Computed values

In the lab, bulk Sr2FeMoO6 (tetragonal double perovskite, I4/m) shows a band gap of 0 eV (metallic, no gap). We ran PBEsol on the (1 0 0) facet of Sr2FeMoO6 (strontium iron molybdate) (space group I4/m) (thickness t = 8.3 Å) and found that its calculated E$_{g}$ is 0.00 eV.
We ran r2SCAN on the trigonal RaCa$_{2}$As$_{2}$ (10-11) surface (space group P-3m1) (11.2 Å film) and found that its calculated E$_{g}$ is 1.71 eV.
When a sheet of ZrSeTe (space group C2/m) (1 layer) is calculated with r2SCAN (remark: doubtful: the gap is so narrow that the bands may be crossed or inverted), the calculated E$_{g}$ is 0.12 eV.
When the orthorhombic BaHfSe$_{3}$ (001) surface (space group Cmcm) (10.4 Å film) is calculated with HISS, the calculated E$_{g}$ is 2.24 eV.
When a (100) film of TlHF2 (about 9 Å thick (on the ordered crystal's own axes), with Cl for the outermost F) is calculated with PBEsol, the calculated E$_{g}$ is 2.61 eV.
We ran LDA on the tetragonal W$_{4}$Mo$_{5}$ (110) surface (space group I4/mmm) (6.7 Å film) and found that its calculated E$_{g}$ is 0.00 eV.
We ran PBEsol on the (001) surface of LaNiGe2 (space group Pnma) (10.5 Å film) and found that its calculated E$_{g}$ is 0.00 eV.
Experimentally, bulk Li2ZrO3 (C2/c) has a smallest direct gap of 5.5 eV (powder, UV-vis diffuse reflectance). We ran HSE06 on the orthorhombic Li$_{2}$ZrO$_{3}$ (100) surface (space group Cmmm) (10.5 Å film) and found that its calculated E$_{g}$ is 4.25 eV.